Pb2GdAl3O8 (Pn-3m): calculated and measured properties

Volume: lab: 15.04 Å³/atom (diffraction) | calculated: r2SCAN 15.23 Å³/atom